DFT results

According to revPBE, NaNdS2 (space group R-3m) (+1% biaxial strain in the (0001) plane) has a net magnetization of 0.75 μB/atom.
At the GGA-PBE level, orthorhombic W3MoO12 (space group Pmm2, #25) ((001) biaxial strain, ε∥ = +2.25%, ε⊥ = 0) (remark: doubtful) shows a CBM effective mass of 0.24 m₀.
According to WC, cubic ZrTe (space group Fm-3m, #225) has a density of states within about 0.2 eV of the Fermi energy of 0.978 states/eV per atom.
According to GGA-PBEsol, perovskite-type RbNbO3 (space group Amm2, #38) has a density of 5.595 g/cc, an average nearest-neighbor distance of 2.081 Å, an a-axis lattice constant of 3.985 Å, a unit-cell parameter b of 5.794 Å, a c of 5.821 Å and a mean Rb-site bond distance (CN = 12) of 2.877 Å. Measurements on RbNbO3 (Amm2) find a = 3.994, b = 5.822, c = 5.865 Å (orthorhombic perovskite, single crystal, 293 K, single-crystal XRD, on the paper's own axes).
At the PBEsol0 level, rhombohedral Li2SnMoO6 (space group R-3, #148) shows a calculated E_gap of 4.51 eV.
At the GGA-PBEsol level, orthorhombic CoNiGeSi (space group Pmm2, #25) (ε_biax = -2% in the (100) plane) shows an average Fermi velocity of 3.065 10⁵ m/s, an E_strained − E_unstrained of 5.369 meV per atom and a mean in-plane stress (negative in compression) of -3.397 GPa.
According to r²SCAN, Sc2InAlN4 (space group Pmmm) has a calculated Eg (direct) of 1.296 eV.
According to GGA-PBEsol, cubic KLaNbRuO6 (space group F-43m, #216) (ε_[111] = +3%, uniaxial) has a net magnetization of 0.09 μB/atom.
At the WC level, orthorhombic MnS (space group Cmc21, #36) shows a maximum site-projected spin moment of 3.781 μ_B. Experiment gives MnS (α, Fm-3m) an ordered moment of 5 μB (for Mn, low temperature, neutron diffraction).
At the RPBE level, a 2D slab of Bi4Te3Se3 (+1.5% equibiaxial in-plane strain) shows a VBM depth below vacuum of 5.37 eV.
According to DFT-LDA, ZnGaAlO4 (space group Imma) (+3% biaxial strain in the (100) plane) has an E_strained − E_unstrained of 21.54 meV per atom and a mean in-plane stress (negative in compression) of 11.56 GPa.
At the GGA-PBE level, orthorhombic In5P2As3 (space group Imm2, #44) shows a formation energy from the elements of -0.24 eV per atom.
At the GGA-PBEsol level, orthorhombic HfZrW2Mo2 (space group Imm2, #44) (ε_biax = +0.75% in the (001) plane) shows a density of states within about 0.2 eV of the Fermi energy of 0.490 states/eV per atom, an E_strained − E_unstrained of 1.780 meV per atom and a mean in-plane stress (negative in compression) of 2.193 GPa.
At the GGA-PBE level, trigonal Ni3AuSn2 (space group P-3m1, #164) shows a density of states within about 0.2 eV of the Fermi energy of 0.436 states/eV per atom, a direction-averaged Drude plasma frequency of 5.485 eV, an in-plane Drude plasma frequency of 5.875 eV, a ħω_p,c of 4.606 eV, a direction-averaged ρλ of 10.73 10⁻¹⁶ Ω m² and a (ρλ)_ab of 9.668 10⁻¹⁶ Ω m².
According to DFT-LDA, α-cristobalite SiO2 (space group P41212) (+0.75% biaxial strain in the (001) plane) has a relative permittivity εr (electronic contribution, averaged over directions) of 2.248, a long-wavelength refractive index n∞ averaged over polarisation directions of 1.499 and a birefringence (ne − no) of -0.005. As measured, unstrained SiO2 (P41212) has an electronic permittivity of 2.21 (in the basal plane). As measured, unstrained SiO2 (low-cristobalite, P41212) has a refractive index of 1.487 (at 589 nm, 298 K, synthetic, mean index, white light, immersion). As measured, unstrained SiO2 (α-cristobalite, P41212) has a size of the birefringence of 0.003 (at 589 nm, approximate value).
According to MACE-MPA-0 (machine-learned potential), tetragonal HfVN2 (space group P4/mmm, #123) (ε_[100] = -2.4%, uniaxial) (remark: not the ground state) has a volume per atom of 10.4 Å³/atom.